Crystal, Space group, System, experimental value, Method, Remark, Result
BiPd₂Ca₂, P4/mbm, -, -, DFT-HSE06, -, calculated electronic band gap 0.00 eV
SiS, Cmc2₁, "two-dimensional (2D) nanosheet, 4 monolayers", -, DFT-r2SCAN, "doubtful: the cells may differ in a second way, such as a distortion that only some of them made, so their differences needn't come from the stated change", IP 5.05 eV
Zn₃PtCa, Cmcm, -, -, DFT-r2SCAN, -, formation energy per atom -0.52 eV atom⁻¹
WTaGe, P31m, "hafnium substituting for tantalum, site fraction 1/9", -, DFT-r2SCAN, -, lattice constant a 7.064 Å; length of lattice vector c 3.337 Å; average of the 13 shortest interatomic distances from the doping site 2.959 Å; relative change in volume per atom 0.683 %
SnSi₄C(100), Imm2, 3.6 Å thick, -, DFT-PBEsol, -, surface formation energy 0.85 J m⁻²
SnMn₃, -, "thin film exposing the (101̄0) face, approximately 9 Å thick", -, PBEsol+DMFT, -, largest screened d-shell local moment in the paramagnetic phase 2.668 Bohr magnetons; maximum equal-time d-shell moment 3.092 Bohr magnetons
TiSc₄N₅(110), I4/mmm, 4.4 Å thick, -, HSEsol, doubtful: it includes the strain energy of another functional's geometry, surface formation energy 1.47 J m⁻²
GaTi₃, Pmmn, -, GaTi3 (P63/mmc): volume = 16.54 Å³/atom (diffraction), r²SCAN+rVV10+SOC, -, V/N 16.1 Å^3/atom